{"compound": "TiIrAu", "space_group": "C2/m", "system": "Ag substituting for Ir, 1 in 12", "method": "PET-OMat-S (machine-learned potential)", "substitutional energy [eV]": 0.91}
{"compound": "CuNb2", "space_group": "I4/mcm, no. 140", "method": "r²SCAN", "a-axis length [Å]": 6.304, "c-axis length [Å]": 4.837, "ρ_calc [g/cm3]": 8.618, "⟨dNN⟩ [Å]": 2.588, "smallest interatomic separation [Å]": 2.418}
{"compound": "Pt3RhZn4", "space_group": "P4/mmm, no. 123", "method": "r²SCAN", "density of states within about 0.4 eV of the Fermi energy [states/eV per atom]": 0.237}
{"compound": "(100) F3FeNa surface", "space_group": "Pnma, no. 62", "system": "11.3 Å film", "method": "HSE", "total magnetic moment per atom [μB/atom]": 0.80}
{"compound": "GaLaPd", "space_group": "P31m, no. 157", "system": "indium on the gallium site, 1 in 9", "method": "HSE12s", "density of states within about 0.4 eV of the Fermi energy [states/eV per atom]": 0.534}
{"compound": "AlInSrTe4", "space_group": "P4/nbm, no. 125", "method": "GGA-PBEsol", "remark": "without LO-TO splitting", "highest Γ-point phonon frequency [cm^-1]": 316}
{"compound": "A15 Mo3Ge", "space_group": "Pm-3n", "method": "r²SCAN+SOC", "density of states within about 0.4 eV of the Fermi energy [states/eV per atom]": 0.473}
{"compound": "AgPdSr2", "system": "(110) slab, about 13 Å thick", "method": "GAM", "remark": "doubtful", "density of states within about 0.2 eV of the Fermi energy [states/eV per atom]": 0.491}
{"compound": "(001) CrS3Th surface", "space_group": "Pnma, no. 62", "system": "11.7 Å film", "method": "HISS", "remark": "not the ground state; doubtful: it includes the strain energy of another functional's geometry", "surface energy σ [J/m²]": 0.60}
{"compound": "(100) BiBrCa4Te2 surface", "space_group": "I4/mmm, no. 139", "system": "12.5 Å film", "method": "r²SCAN", "E_vac − E_CBM [eV]": 2.63}
{"compound": "Mg3Ga", "system": "(111) film, about 12 Å thick, with Y for the outermost Ga", "method": "GGA-PBEsol", "⟨dNN⟩ [Å]": 3.014, "geometric thickness (center to center of the outermost atoms) [Å]": 11.24, "minimum distance d_min from a substitution site to any atom in the rest of the slab [Å]": 3.120}
{"compound": "(110) BiInRh surface", "space_group": "F-43m, no. 216", "system": "16.0 Å film", "method": "HSE", "calculated bandgap [eV]": 0.00}
{"compound": "As2YbZn2", "space_group": "P-3m1, no. 164", "system": "neutral ytterbium vacancy defect, 30-atom cell", "method": "HSE03", "remark": "doubtful", "density of states within about 0.4 eV of the Fermi energy [states/eV per atom]": 0.449}
{"compound": "SZr2", "space_group": "P6_3/mmc, no. 194", "system": "neutral krypton at an interstitial site, 24-atom cell, S-rich", "method": "r²SCAN+SOC", "remark": "doubtful: it includes the strain energy of another functional's geometry", "formation energy [eV]": 7.72}
{"compound": "Ni3W", "space_group": "Pm-3m, no. 221", "method": "HSE", "calculated bandgap [eV]": 0.00}
{"compound": "Ga5InN5Sb", "space_group": "P3m1, no. 156", "system": "phosphorus on the nitrogen site (site 3 of 5), 1 in 15", "method": "PET-MAD-S 1.6 (machine-learned potential)", "substitutional energy [eV]": 0.81}
{"compound": "Si3Ta5", "space_group": "Fmmm, no. 69", "system": "lead on the tantalum site (11-fold site), 1 in 20", "method": "r²SCAN+rVV10+SOC", "density of states within about 0.4 eV of the Fermi energy [states/eV per atom]": 0.367}
{"compound": "AgBaGe2Mg", "space_group": "I-4m2, no. 119", "system": "arsenic on the germanium site, 1 in 10", "method": "r²SCAN", "density of states within about 0.4 eV of the Fermi energy [states/eV per atom]": 0.245}
{"compound": "PtScZn", "space_group": "P-62m, no. 189", "method": "r²SCAN+D3(BJ)-ATM", "E_f [eV per atom]": -0.99}
{"compound": "BaBiCuTe3", "space_group": "P-1, no. 2", "system": "lead on the bismuth site, 1 in 6", "method": "GGA-PBEsol", "remark": "doubtful", "substitutional energy [eV]": -0.25}
{"compound": "AgCu5Zn4", "space_group": "P4/mmm", "method": "AM05", "remark": "doubtful", "density of states within about 0.4 eV of the Fermi energy [states/eV per atom]": 0.233}
{"compound": "CoPt3", "space_group": "Pm-3m, no. 221", "method": "SCAN+rVV10", "remark": "doubtful: the run may have ended in a false, metastable or unconverged electronic or spin state", "density of states within about 0.2 eV of the Fermi energy [states/eV per atom]": 1.375, "average Fermi velocity [10⁵ m/s]": 3.241, "spin polarisation near the Fermi level [%]": -51.87, "maximum atom-resolved spin moment [μ_B]": 2.282, "lab value": "ordered moment 1.64 μB (for Co, polarized neutron diffraction)"}
{"compound": "Be2CuGaTe4", "space_group": "I-42m, no. 121", "system": "palladium on the copper site, 1 in 4", "method": "DFT-LDA", "calculated maximum bandgap in the neighbourhood of the Fermi energy [eV]": 0.593, "calculated HOMO-LUMO energy gap ΔEHL [eV]": 0.000}
{"compound": "Pd2SnY", "space_group": "Fm-3m, no. 225", "method": "mBEEF", "remark": "doubtful: it includes the strain energy of another functional's geometry", "E_f [eV per atom]": -0.98}
{"compound": "B4Co3Fe", "space_group": "Cmc2_1, no. 36", "method": "r²SCAN", "density of states within about 0.4 eV of the Fermi energy [states/eV per atom]": 0.497, "spin polarisation near the Fermi level [%]": -42.36, "maximum atom-resolved spin moment [μ_B]": 1.322}
{"compound": "HfMo2N4Ti", "space_group": "C2/m, no. 12", "method": "PBEsol+DMFT", "largest local d moment surviving at long times in the paramagnet [μ_B]": 0.147, "highest instantaneous on-site magnetic moment of the d electrons [μ_B]": 1.664, "quasiparticle mass enhancement": 1.167}
{"compound": "Al2PtRu", "space_group": "P4/mmm, no. 123", "system": "neutral aluminum-on-ruthenium antisite defect, 32-atom cell, from the pure elements", "method": "r²SCAN+SOC", "remark": "doubtful: it includes the strain energy of another functional's geometry", "formation energy [eV]": 2.31}
{"compound": "KNbO3", "space_group": "Amm2, no. 38", "system": "silicon on the oxygen site (6-fold site), 1 in 18", "method": "AK13", "remark": "doubtful: differences from other cells or methods may come from unequal k-meshes, smearings or other settings", "maximum atom-resolved spin moment [μ_B]": 0.596}
{"compound": "Sb3Sc10Sn3", "space_group": "P-62m, no. 189", "system": "neutral tin vacancy defect, 32-atom cell", "method": "GGA-PBEsol", "density of states within about 0.4 eV of the Fermi energy [states/eV per atom]": 0.949}
{"compound": "Rh2InSn", "space_group": "I4/mmm", "method": "WC", "elastic-constant Debye temperature TD [K]": 261.0}
{"compound": "NS3Se3Y8", "space_group": "R-3m, no. 166", "system": "neutral selenium vacancy defect, 30-atom cell, from the pure elements", "method": "HSE", "remark": "doubtful: it includes the strain energy of another functional's geometry", "formation energy [eV]": 4.19}
{"compound": "Rb2NaCrF6", "space_group": "Fm-3m", "system": "(110) surface, 8.9 Å film", "method": "r²SCAN", "maximum atom-resolved spin moment [μ_B]": 2.546}